DFT results

PBEsol predicts that PtCeBa₂O₆ [Fm3̄m] has a computed widest gap near the Fermi level of 1.407 eV and a computed gap between filled and empty levels of 1.407 eV.
HSE06 predicts that AlHg₂AgTe₄ [I4̄2m] has a computed widest gap near the Fermi level of 0.889 eV and a computed gap between filled and empty levels of 0.889 eV.
LDA gives Mo substituting for Ta (site 2 of 2) in LuScTa2O8 [P2] (1 in 4) a computed widest gap near the Fermi level of 2.487 eV and a computed gap between filled and empty levels of 0.186 eV.
r2SCAN gives a Mo dopant on a Ta site (MoTa) in TaLaBa₂O₆ [C2/m] (1 in 4) a computed widest gap near the Fermi level of 2.316 eV and a computed gap between filled and empty levels of 0.537 eV.
r²SCAN+D4 predicts that Al7P4As2Sb [R3m] has a computed widest gap near the Fermi level of 0.359 eV and a computed gap between filled and empty levels of 0.359 eV.
vdW-DF-cx predicts that a neutral missing Cl atom (VCl) in Cs₂TeCl₄Br₂ [I4/mmm] (36-atom cell) (remark: doubtful) has a computed widest gap near the Fermi level of 0.992 eV.
evGW@r²SCAN gives a Mg dopant on a Sr site (MgSr) (8-fold site) in WSr₃O₆ [P2₁/c] (16.7% Mg) a computed widest gap near the Fermi level of 5.615 eV and a computed gap between filled and empty levels of 5.615 eV.
PBEsol predicts that a Bi dopant on an As site (BiAs) in Ag₃AsS₄ [Pmn2₁] (25% Bi) (remark: doubtful) has a computed widest gap near the Fermi level of 0.904 eV.
HSE06 predicts that a Si dopant on a P site (SiP) in Al₇PAs₆ [Cm] (1 in 5) has a computed widest gap near the Fermi level of 1.889 eV and a computed gap between filled and empty levels of 0.000 eV.
revPBE0 gives In3Ga2P3Sb2 [Cm] a computed widest gap near the Fermi level of 1.264 eV and a computed gap between filled and empty levels of 1.264 eV.
LDA gives an As dopant on a S site (AsS) (site 1 of 2) in SnC₂N₂S₂ [P1̄] (1 in 8) a computed widest gap near the Fermi level of 1.600 eV and a computed gap between filled and empty levels of 0.000 eV. Measurements on undoped SnC2N2S2 (P-1) find an optical gap of 3.37 eV (powder, diffuse reflectance).
HSE06 gives Ca₃PBr₃ [Pm3̄m] a computed widest gap near the Fermi level of 2.559 eV and a computed gap between filled and empty levels of 2.559 eV.
DD-RSH-CAM gives a neutral missing Br atom (VBr) (site 4 of 4) in ferroelectric alpha-ZnK₂Br₄ (28-atom cell) (remark: doubtful) a computed widest gap near the Fermi level of 3.051 eV.
PBE0-1/3 predicts that a neutral native Te interstitial (Teᵢ) in ordered Cd₀.₂Hg₀.₈Te [I4̄] (30-atom cell) (remark: doubtful) has a computed widest gap near the Fermi level of 1.863 eV and a computed gap between filled and empty levels of 1.863 eV. In experiments on undoped Cd0.2Hg0.8Te (alloy, F-43m), the band gap is 0.16 eV (298 K, optical absorption).
MN12-SX predicts that Ni substituting for Pt (site 3 of 3) in PtS [P42/m] (1 in 16) has a computed widest gap near the Fermi level of 1.396 eV and a computed gap between filled and empty levels of 1.396 eV. When undoped PtS (P42/mmc) is measured, the optical gap is 0.8 eV (300 K, direct).
PBEsol predicts that a P dopant on a N site (PN) (site 2 of 4) in TiCa₄N₄ [P1̄] (1 in 16) has a computed widest gap near the Fermi level of 1.468 eV and a computed gap between filled and empty levels of 1.468 eV.